DFT results

keatite (SiO₂), +3.6% shear strain between [001] and [110]; SOGGA11; calculated minimum direct band gap: 6.485 eV; vs experiment: unstrained SiO2 (P42/mnm): optical gap 8.75 eV (single crystal, 290 K, optical absorption threshold)
SiBiSe3 (R-3); rev-vdW-DF2; calculated minimum direct band gap: 0.576 eV
monoclinic RuO₄ (C2/c); evGW0@PBEsol; calculated minimum direct band gap: 5.283 eV
monoclinic CuAgAl₂S₃Te (Cm); sX-LDA; calculated minimum direct band gap: 1.686 eV
tetragonal MgHgGe₂P₄ (I-4), +1.2% uniaxial strain along [001]; DFT-HSE06; calculated minimum direct band gap: 1.903 eV; median ħω of optical transitions: 4.787 eV; elastic strain energy: 0.576 meV per atom; tension-positive uniaxial stress: 0.761 GPa
monoclinic C₇H₈N₂O₂ (Cc); HSE06+D3; calculated minimum direct band gap: 2.762 eV; hole effective mass mh* harmonically averaged over directions: 2.640 m₀; vs experiment: optical gap 2.49 eV (powder, diffuse reflectance)
tetragonal Mg₂SeS (P-4m2), -2% uniaxial strain along [100]; DFT-HSE06; calculated minimum direct band gap: 3.759 eV; elastic strain energy: 1.738 meV per atom; tension-positive uniaxial stress: -1.138 GPa
hexagonal LiO (P63/mmc), -4.5% biaxial strain in the (10-10) plane, other dimensions held; QSGW; calculated minimum direct band gap: 7.754 eV; vs experiment: unstrained LiO (P63/mmc): optical gap 3.0 eV (powder, 295 K, UV/Vis diffuse reflectance)
chalcostibite CuSbS₂, at 4.5 GPa; DFT-r2SCAN; calculated minimum direct band gap: 1.254 eV; vs experiment: CuSbS2 (Pnma) at ambient pressure: smallest direct gap 1.6 eV (300 K, optical absorption)
tetragonal PtF₄ (I4₁md), +1.5% uniaxial strain along [110], other dimensions held; DFT (LDA); calculated minimum direct band gap: 1.242 eV
orthorhombic K₂SiAs₂ (Ibam); DFT-HSE06; calculated minimum direct band gap: 2.110 eV
monoclinic Y₄GaInN₆ (C2/m); GW (G0W0@r2SCAN); calculated minimum direct band gap: 2.256 eV
trigonal Ca₃ZrTi₂O₉ (P-3m1); DFT-HSE06; calculated minimum direct band gap: 4.034 eV; hole effective mass mh* harmonically averaged over directions: 1.259 m₀
orthorhombic Pb₃O₄ (Pbam), at 6 GPa; HISS; calculated minimum direct band gap: 2.266 eV; hole effective mass mh* harmonically averaged over directions: 0.346 m₀
monoclinic C₁₀H₈I₂N₂Pt (C2/c), at 1 GPa; HSE06+D3; calculated minimum direct band gap: 2.521 eV
tetragonal CaB₂Se₄ (I4/m), on the lattice of CaB2S4; MS2; calculated minimum direct band gap: 2.376 eV